At the SCAN level, TiSiO4 [Cmmm] shows a V/N of 9.1 A^3/atom.
According to AM05, AlIr₃ [No. 221] (lattice fixed to that of Ir₃In) has a min. optical phonon freq. at Γ (imag. as negative) of 72.25 cm⁻¹.
At the MACE-MPA-0 (machine-learned potential) level, MoNb₂O₈Zr [No. 25] (under uniaxial strain of -1.5% in the [010] direction) shows a V/N of 11.1 A^3/atom.
According to SevenNet-0 (machine-learned potential), ordered Ga₀.₅Al₀.₅N [No. 156] (-2% isotropic strain within the (0001) plane) has an elastic strain energy of 12.10 meV per atom and a mean in-plane stress (negative in compression) of -8.964 GPa.
According to PBE+D3(BJ), ceria (CeO₂) [No. 225] (under uniaxial strain of +1% in the [110] direction) has a min. optical phonon freq. at Γ (imag. as negative) of 289.3 cm⁻¹.
According to PET-OMAD-S (machine-learned potential), O₃Rb₂Te [No. 12] (+1% isotropic strain within the (010) plane) has a V/N of 23.7 A^3/atom. When unstrained O3Rb2Te (C2/m) is measured, the volume is 22.73 Å³/atom (diffraction).
According to PBEsol, InSc₂ [No. 194] (-3.6% isotropic strain within the (101̄0) plane) has an electronic density of states near the Fermi level (within about 0.2 eV) of 1.288 states/eV per atom, an elastic strain energy of 25.82 meV per atom and a mean in-plane stress (negative in compression) of -5.380 GPa.
At the PBE level, ordered NiGe₀.₁₂₅Si₀.₈₇₅ [No. 6] (under uniaxial strain of +3.6% in the [001] direction) shows a theoretical Eg of 0.00 eV.
At the PBEsol level, C15 LaNi₂ [No. 227] (-3% isotropic strain within the (001) plane) shows an electronic density of states near the Fermi level (within about 0.2 eV) of 0.587 states/eV per atom, an elastic strain energy of 12.66 meV per atom and a mean in-plane stress (negative in compression) of -4.651 GPa.
At the r2SCAN+D3(BJ) level, O₄Sn₃Zn [No. 99] shows an electron effective mass m* of 0.50 m₀.
At the PBE+D3(BJ) level, S₃Se₅Ti₃W [No. 6] (+0.75% isotropic strain within the (001) plane) shows a lattice parameter along the a axis of 5.871 Å, a unit-cell parameter b of 3.361 Å, a c of 12.09 Å, a ρ_calc of 5.697 g cm⁻³, a ⟨dNN⟩ of 2.463 Å and a shortest S–neighbor distance in the first coordination shell of 2.399 Å.
At the PBEsol level, Co₂PdPt [No. 12] shows an electronic density of states near the Fermi level (within about 0.2 eV) of 1.080 states/eV per atom, a Fermi velocity averaged over the Fermi surface of 3.170 10⁵ m/s, a spin polarization around the Fermi energy of -68.87 % and a maximum spin magnetic moment on a single atom of 1.868 μB.
According to PBE, SnSi5C4Ge2 [P3m1] (+2.4% uniaxial strain along [1-100], other dimensions held) has an electronic density of states near the Fermi level (within about 0.4 eV) of 0.157 states/eV per atom and a stress along the uniaxial loading direction (positive for tension) of 4.344 GPa.
According to PBE, Co2PtO4 [Imma] (remark: not the ground state) has a ρ_calc of 7.971 g cm⁻³, a ⟨dNN⟩ of 2.000 Å, a lattice parameter along the a axis of 5.811 Å, a unit-cell parameter b of 6.157 Å, a c of 8.779 Å and a mean distance d_avg of the 6 nearest atoms from the Pt site of 2.055 Å.
According to MACE-MPA-0 (machine-learned potential), B₃Ru₂ [No. 194] has a V/N of 9.3 A^3/atom. When it is measured, the volume is 9.36 Å³/atom (diffraction).
According to GFN1-xTB (tight binding), Ti8C5 [R-3m] (-1.2% biaxial strain in the (0001) plane) has an elastic strain energy of 3.524 meV per atom and a mean in-plane stress (negative in compression) of -4.496 GPa.
At the r2SCAN+rVV10 level, Mo₃Se₄Te₄W [No. 156] shows a theoretical Eg of 0.50 eV.
According to PBE, CsCl-type LiAu [Pm-3m] has an electronic density of states near the Fermi level (within about 0.2 eV) of 0.244 states/eV per atom, a Fermi velocity averaged over the Fermi surface of 10.91 10⁵ m/s, a C11 of 54.53 GPa, a C12 of 58.57 GPa and a C44 of 38.91 GPa.
According to r²SCAN, Al₃AsP₂ [No. 156] (-2.4% isotropic strain within the (0001) plane) has an elastic strain energy of 15.36 meV per atom and a mean in-plane stress (negative in compression) of -4.941 GPa.
According to PBEsol, B2 NiSi has an electronic density of states near the Fermi level (within about 0.2 eV) of 0.311 states/eV per atom and a Fermi velocity averaged over the Fermi surface of 6.869 10⁵ m/s.
According to PBEsol, Ba₃S₅Sn [No. 140] (+2% isotropic strain within the (001) plane) has a directionally averaged hole effective mass (harmonic mean) of 0.718 m₀, an elastic strain energy of 3.328 meV per atom and a mean in-plane stress (negative in compression) of 0.965 GPa.
At the r²SCAN level, Heusler AlMnPt₂ (lattice fixed to that of MnAu₂Al) shows a net spin moment of 1.13 μ_B/atom.
At the PBEsol level, Mg₂Pb [No. 225] shows a V/N of 26.6 A^3/atom. Experiment gives it a volume of 26.62 Å³/atom (diffraction).
At the PBE level, CNbSiTi [No. 160] shows an enthalpy of formation of -0.61 eV/atom.
At the HSE06@PBE level, Mo4SSe7 [Pm] shows a theoretical lowest direct band-gap energy E_dir of 1.529 eV.
According to PBEsol, PtNiGeSi [Pm] (-1% biaxial strain in the (100) plane) has a lattice parameter along the a axis of 5.535 Å, a unit-cell parameter b of 3.439 Å, a c of 5.817 Å, a ρ_calc of 10.63 g cm⁻³, a ⟨dNN⟩ of 2.347 Å and a shortest Pt–neighbor distance in the first coordination shell of 2.372 Å.
At the PET-OMat-S (machine-learned potential) level, Co₂GeRu₂SiZn₂ [No. 115] shows a V/N of 12.5 A^3/atom.
According to PBEsol, NbO₆Sr₂Ti [No. 123] (remark: without LO-TO splitting) has a top zone-centre optical mode of 676 cm⁻¹.
At the r²SCAN level, Br₃Cl₃CsKPt [No. 160] (remark: doubtful) shows a directionally averaged hole effective mass (harmonic mean) of 1.416 m₀.
According to PBEsol, GeHf₄O₁₆SiZr₂ [No. 115] has a ρ_calc of 7.112 g cm⁻³, a ⟨dNN⟩ of 1.864 Å, a lattice parameter along the a axis of 6.727 Å, a c of 6.466 Å and a mean distance d_avg of the 4 nearest atoms from the Zr site of 1.928 Å.
According to PBEsol, cubic CaZrO3 [Pm-3m] has a min. optical phonon freq. at Γ (imag. as negative) of -179.3 cm⁻¹.
At the PBEsol+SOC level, Bi [No. 225] shows an electronic density of states near the Fermi level (within about 0.2 eV) of 0.652 states/eV per atom and a Fermi velocity averaged over the Fermi surface of 11.39 10⁵ m/s.